Calculated properties

Compound  Space group  Theory  Remark  Result  experimental value
18R-tin(IV) selenide  R-3m  DFT-HSE06  -  theoretical smallest direct band-gap energy E_g,dir 1.54 eV  SnSe2 (P-3m1): smallest direct gap = 1.62 eV (optical measurement)
Ga8Ag3Na3  Immm  r2SCAN with the coupling to phonons  -  γ (r2SCAN) 14.53 mJ/(mol K²)  -
Zn9Ni2Sc3  Immm  r2SCAN, for the best-conducting or the mean polarisation  above a zero of ε1 at 2.70 eV that is too damped to count  lowest plasmon energy for the electric field along the most conductive direction or averaged over directions 13.34 eV  -
Cd4SeS3  Pmn21  HSEsol  without LO-TO splitting  highest optical phonon frequency at Γ 300 1/cm  -
vanadium ditelluride (VTe2)  P-3m1  DFT-r2SCAN  -  C* 6; CIELAB L* 69; CIELAB a* 4; CIELAB b* 4; minimum plasma frequency over polarization directions 1.67 eV; intermediate principal plasma energy normalized to the largest 0.72  -
Hf2Zn3  Cmcm  DFT-r2SCAN  -  elastic shear modulus 76 GPa; E-modulus 189 GPa  -
SnAg2TeS2  Imm2  DFT-r2SCAN  -  cell volume per atom 27 Å³ per atom  -
InZnSc  P-62m  DFT-r2SCAN  -  mass per unit volume 6.33 g/cm3; energy relative to competing phases 70 meV atom⁻¹; electronic density of states at the Fermi level N(E_F) 0.70 per eV per atom  -